Compound & Symmetry & Case & Theory & Remark & Result & lab value \\
\hline
nickel & - & spins alternating (111) planes & optB88-vdW & - & largest single-site spin moment (m$_{max}$) 0.012 μB & Ni (Fm-3m): ordered moment = 0.62 μB (for Ni, neutron scattering) \\
Sn3GeO8 & C2/m & -2.4% uniaxial strain along [010], other dimensions held & PBEsol & - & electron band mass 0.21 m0 & - \\
MnFeAl$_{2}$ & P4/mmm, no. 123 & -0.5% uniaxial strain along [100] & PBE & - & magnetization M 0.62 μB per atom & unstrained MnFeAl2 (alloy, Pm-3m): saturation moment per atom = 0.44 μB (2 K, SQUID) \\
Ge2SeTe & - & sheet & MS2 & - & IP 4.35 eV & - \\
Ba$_{5}$Bi$_{3}$ & P6$_{3}$/mcm, no. 193 & +2% uniaxial strain along [1-100] & PBEsol & - & V/N 43.9 Å³ per atom & - \\
ordered Ga$_{0.5}$Al$_{0.5}$N & Cm, no. 8 & - & PBEsol & - & cell parameter a 11.55 angstrom; cell length b 3.147 angstrom; c-axis length 7.456 angstrom; crystal density 4.745 g cm⁻³; mean nearest-neighbour distance 1.908 angstrom; angle between the a and c axes of the conventional cell 105.0 deg & - \\
TiCoZn2 & P4/mmm & - & PBE & - & calculated electronic band gap 0.00 eV & - \\
Zr5Sn3Se & P63/mcm & +0.8% biaxial strain in the (0001) plane & PBEsol & - & out-of-plane strain ε$_{⊥}$ for the (0001) orientation -0.467 % & - \\
MgSnO3 & R-3 & R-3 order with 38% unlike pairs & r2SCAN & doubtful: it includes the strain energy of another functional's geometry & formation enthalpy -2.32 eV/atom & - \\
hafnium oxide & Pca2$_{1}$, no. 29 & +4.5% shear strain between [100] and [010] & PBE0@PBE & - & calculated electronic band gap 6.96 eV & unstrained HfO2 (phase not stated): band gap = 5.93 eV \\
hafnium ditelluride & P-3m1, no. 164 & - & LDA & - & V/N 27.7 Å³ per atom & - \\
W & Im-3m & +1.5% biaxial strain in the (110) plane & PW91 & - & V/N 16.5 Å³ per atom & unstrained W (Im-3m): volume = 15.85 Å³/atom (298 K, diffraction) \\